Computed values

| formula | symmetry | case | theory | result | expt. |
|---|---|---|---|---|---|
| SnHfRh2 | Fm-3m, cubic | (110) facet | r2SCAN | adsorption energy of intact CH4 (r²SCAN) -0.26 eV | - |
| Ba2TeI2 | P-3m1 | - | r2SCAN+rVV10 | volume 47.3 Å3/atom | - |
| ZnKSb | P6_3/mmc, hexagonal | (11-20) facet | r2SCAN+rVV10 | surface formation energy 0.58 J/m2 | - |
| CsCl-type InY | - | - | PBE | net magnetic moment μ 0.00 μ_B/atom | - |
| A15 GaNb3 | Pm-3n, cubic | - | r2SCAN | heat of formation -0.24 eV per atom | - |
| Rb2SnO2 | P21/c | (110) surface | r2SCAN+rVV10 | surface formation energy 0.43 J/m2 | - |
| L12 PbPt3 | - | (111) facet | r2SCAN | work function 4.77 eV | - |
| InNaGeO4 | Pnma, orthorhombic | - | HSE06 | computed direct gap Eg^dir 4.12 eV | - |
| 1T-zirconium disulfide | P-3m1, trigonal | - | r2SCAN+rVV10 | volumetric mass density 3.76 g/cm^3; signed distance to the hull of all other phases (positive above) -55 meV per atom; cohesive energy (E_coh) 5.84 eV per atom | density 3.82 g/cm³ (hexagonal, theoretical density), cohesive energy 5.98 eV per atom (heats of formation) |
| RuNbAs | Pnma, orthorhombic | - | r2SCAN | volumetric mass density 9.72 g/cm^3; signed distance to the hull of all other phases (positive above) 42 meV per atom; cohesive energy (E_coh) 5.75 eV per atom; density of states at the Fermi level 0.24 per eV per atom | - |
| B2 HgMg | - | - | r2SCAN | volume 20.5 Å3/atom | volume 20.35 Å³/atom (diffraction) |
| Ga2MgLa2 | P4/mbm, tetragonal | - | PBEsol | volume 25.9 Å3/atom | - |